Simulation summary

compound  space group  system  functional  calculated energy band gap [eV]  observed
GdNbO4 (gadolinium orthoniobate)  I41/a  -  HISS  6.28  GdNbO4 (monoclinic fergusonite, C2/c): band gap = 4.93 eV (powder, UV-vis diffuse reflectance)
YIrSi3  I4mm  (100) slab, 8.3 Å thick film  HSE12s  0.00  -
Ca4Mg  I4/m  (110) slab, 20.3 Å thick film  DFT-PBEsol  0.00  -
ScZrN2  P4/mmm  (110) surface, 11.3 Å film  DFT-HSE06  0.00  -
Pb4Cd2S3Se3  C2/m  (010) slab, 12.4 Å thick film  DFT-HSE06  1.71  -
Sc3Ru3BP2  P-62m  (10-10) slab, 22.6 Å thick film  DFT-HSE06  0.00  -
Zr3N2  R3m  (11-20) slab, 6.4 Å thick film  HISS  0.00  -
TiSi (titanium monosilicide)  Cmcm  (010) slab, 9.3 Å thick film  HSE12s  0.00  bulk TiSi (Pnma): band gap = 0 eV (metallic, no gap)
SbAt3  R-3  atomically thin sheet, 2L  HSE03  1.90  -
Sc2AsTe  C2/m  -  DFT-HSE06  0.00  -
CaYPd4Al2  P-6m2  -  DFT-HSE06  0.00  -
Sc4Ir3  R-3m  (0001) surface, 14.6 Å film  DFT-HSE06  0.00  -
Bi5SbSe3Te6  Cm  atomically thin sheet, 2L  r2SCAN+D3(BJ)  0.70  -
Pd3Al  I4/mcm  -  HISS  0.00  -
V2Al3  P4132  (110) surface, 9.4 Å film  WC  0.00  -
Mg2Sc3Cu  P4/mmm  -  DFT-HSE06  0.00  -